With PBEsol, we obtain for orthorhombic IrPdSi$_{2}$(100) (No. 31) (film 8.7 angstroms in thickness) a work function of 4.9 eV.
Calculations on orthorhombic ordered Hf$_{0.5}$Ti$_{0.5}$Si(100) (No. 31) (film 7.4 angstroms in thickness) with PBE yield a work function of 3.8 eV.
With PBEsol, we obtain for orthorhombic TiIrO$_{4}$(010) (No. 65) (film 6.4 angstroms in thickness) a work function of 5.9 eV.
With PBE, we obtain for the (001) surface of W2MoSi6 (C222) (13.2 Å film) a work function of 4.4 eV.
With PBE, we obtain for C54 TiSi$_{2}$(001) (No. 70) (film 8.5 angstroms in thickness) a work function of 3.7 eV. When TiSi2 (Fddd) is measured, the work function is 4.53 eV (photoemission in ultrahigh vacuum).
Calculations on orthorhombic ordered Zr$_{0.5}$Ti$_{0.5}$Si(100) (No. 31) (film 5.6 angstroms in thickness) with PBE yield a work function of 3.9 eV.
Calculations on hexagonal ScHfSi(11$\bar{2}$0) (No. 194) (film 9.3 angstroms in thickness) with RPBE yield a work function of 3.1 eV.
Calculations on an atomically thin sheet of InFe$_{3}$O$_{4}$Cl$_{4}$ with RPBE (remark: not the ground state) yield a work function of 6.3 eV.
Calculations on monoclinic ordered W$_{0.5}$Mo$_{0.5}$Si$_{2}$(100) (No. 12) (film 3.9 angstroms in thickness) with optB88-vdW yield a work function of 4.7 eV.
Calculations on orthorhombic ordered Ta$_{0.25}$Nb$_{0.75}$O$_{2}$(010) (No. 65) (film 10.5 angstroms in thickness) with RPBE yield a work function of 3.6 eV.
Calculations on tetragonal CoPdGeSi(110) (No. 99) (film 7.0 angstroms in thickness) with PBE yield a work function of 4.6 eV.
Calculations on orthorhombic CoB(100) (No. 62) (film 10.2 angstroms in thickness) with PBEsol yield a work function of 4.4 eV.
With PBE, we obtain for monoclinic Ta$_{3}$GeSi$_{5}$(001) (No. 5) (film 6.6 angstroms in thickness) a work function of 4.2 eV.
With PBEsol, we obtain for face-centered cubic Th(110) (film 5.3 angstroms in thickness) a work function of 3.2 eV. As measured, Th (Fm-3m) has a work function of 3.35 eV (Richardson T^2 equation, thermionic emission).
With PBE, we obtain for the (110) surface of InGaSe2 (P4/mmm) (5.7 Å film) a work function of 4.4 eV.
With PBEsol, we obtain for the (11-20) surface of BaSi2 (P6/mmm) (16.4 Å film) a work function of 3.1 eV.